{"compound": "Tl2Cd2(SO4)3", "space_group": "P213", "method": "PBE+D3", "remark": "D3 may have made this false", "mean atomic volume [Å^3/atom]": 15.4, "experiment": "volume 14.69 Å³/atom (diffraction)"}